Simulation summary

compound & space group & system & functional & remark & result & experiment \\
\hline
trigonal Ba6SbP5 & #157 & - & B3PW91 & - & calculated band gap 1.64 eV & - \\
orthorhombic LaScNb2Si2 & #46 & on the lattice of LuScNb2Si2 & HSE06 & - & calculated band gap 0.00 eV & - \\
tetragonal AgCd2GaTe4 & #121 & - & MACE-MPA-0 (machine-learned potential) & - & elastic constant C44 18.70 GPa; Poisson's ratio (Hill average) 0.334; longitudinal speed of sound in a polycrystal 3.051 km/s; transverse speed of sound in a polycrystal 1.525 km/s; elastic Debye temperature 156.7 K & - \\
tetragonal Ca4SbAsBr2 & #119 & - & r2SCAN & - & mean electron mass 0.42 electron masses & - \\
tetragonal FeSn2 (iron distannide) & #140 & -0.8% biaxial strain in the (001) plane & PBEsol & - & volume 17.9 Å³ per atom & unstrained FeSn2 (I4/mcm): volume 18.92 Å³/atom (295 K, diffraction) \\
cubic MoGa6 & #225 & - & r2SCAN & doubtful: the cell is unstable against strain in DFT & elastic constant C11 141.4 GPa; elastic constant C12 77.35 GPa; elastic constant C44 -22.79 GPa & - \\
Y2Ga4AlBN8 & Amm2 & - & r2SCAN & - & density 5.425 g/cm³; mean distance to the nearest neighbour 1.865 Å; lattice constant a 7.040 Å; lattice constant b 6.523 Å; lattice constant c 8.086 Å; mean distance from the B site to its 4 nearest neighbours 1.644 Å & - \\
monoclinic Zr4Co3NiSi4 & #6 & +1.5% shear strain between [010] and [001] & OFR2 & - & density of states within about 0.4 eV of the Fermi level 0.686 states/eV per atom & - \\